Simulation summary

r2SCAN+rVV10 run on InZnCa (space group P31m), In_Zn⁰, 27-atom cell finished: density of states within about 0.4 eV of the Fermi energy = 0.517 states/eV per atom
r²SCAN run on Co2Ti2Y (space group I4/mmm), Fe_Co, 1 in 10 finished: density of states within about 0.4 eV of the Fermi energy = 0.816 states/eV per atom
PBEsol run on MnSnAgTe3 (space group P2_1/m), (010) slab, 8.1 Å film finished: average nearest-neighbor distance = 2.699 angstrom, distance between the top and bottom atomic planes of the slab = 6.662 angstrom, minimum atomic pair distance r_min = 2.576 angstrom
r²SCAN run on dizirconium silicide (space group P-62m) finished: volume = 20 A^3/atom [experiment: Zr2Si (I4/mcm): volume = 19.39 Å³/atom (diffraction)]
r²SCAN run on Ru4WTi5 (space group P4/mmm), (101) slab, 9.0 Å film finished: WF = 3.7 eV
r2SCAN+rVV10 run on Ga5In3Se6S2 (space group P3m1), S_In⁰ (site 1 of 3), 48-atom cell, from the pure elements (remark: doubtful: it includes the strain energy of another functional's geometry) finished: formation energy E_f = 2.5 eV
optB88-vdW run on FeBaN3 (space group P-1), V_N⁰ (site 1 of 3), 30-atom cell (remark: doubtful) finished: total spin magnetic moment of the cell = 1.005 μB, maximum local spin moment = 1.192 μB
SevenNet-0 (machine-learned potential) run on Co4V3HfSi4 (space group Pm) finished: Hill-averaged shear modulus GH = 54.65 GPa, Young's modulus (Voigt–Reuss–Hill average) = 150.2 GPa, highest phonon frequency at q = 0 for the cell used in the calculation = 418.8 1/cm, formation energy referenced to the Pnma phases of HfCoSi and VCoSi = 3.401 meV/atom, ν_VRH = 0.374, polycrystalline longitudinal sound velocity = 6.060 km s⁻¹
r2SCAN+SOC run on BiLa4AsSe2 (space group P2/m) finished: density of states within about 0.4 eV of the Fermi energy = 0.444 states/eV per atom
PBEsol run on α-PbO2-type titania, Cu_Ti, 6.25% Cu finished: total spin magnetic moment of the cell = 1 μB, maximum local spin moment = 0.418 μB
r²SCAN run on Cd5OS4 (space group I-4m2) finished: heat of formation = -0.9 eV/atom
r²SCAN run on Fr3TeSe (space group P3), Sb substituting for Se, 1 in 6 finished: substitution energy = 1.8 eV
HSEsol run on Cu2AgCa2 (space group C2/c) finished: density of states within about 0.2 eV of the Fermi energy = 0.344 states/eV per atom
r²SCAN run on Ga3CuBa (space group I4mm), (100) slab, 6.6 Å film finished: average nearest-neighbor distance = 2.688 angstrom, distance between the top and bottom atomic planes of the slab = 4.775 angstrom, minimum atomic pair distance r_min = 2.432 angstrom
SevenNet-0 (machine-learned potential) run on Au4Ti3Zr (space group P4mm), V_Zr⁰, 32-atom cell, from the pure elements finished: formation energy E_f = 1.7 eV
HSE06 run on SnSc2N, (11-20) thin film, about 10 Å thick (on the ordered crystal's own axes), with Lu for the outermost Sc finished: calculated band gap = 0.0 eV